{"formula": "O3-NaCrO2", "sg": "R-3m", "xc": "rSCAN", "remark": "not the ground state", "highest spin magnetic moment among all atomic sites [μ_B]": 2.887}
{"formula": "EuB₂Si₂", "sg": "I4/mcm", "xc": "PBE+U", "highest spin magnetic moment among all atomic sites [μ_B]": 6.710}
{"formula": "Fe₂Rb₂CsF₉", "sg": "P6₃/mmc", "xc": "r²SCAN", "highest spin magnetic moment among all atomic sites [μ_B]": 4.240}
{"formula": "La2TiNiO6", "sg": "Fm-3m", "lab value": "La2TiNiO6 (P21/c): ordered moment 2.05 μB (for Ni, 1.5 K, neutron powder diffraction)", "xc": "PBEsol+U", "highest spin magnetic moment among all atomic sites [μ_B]": 1.782}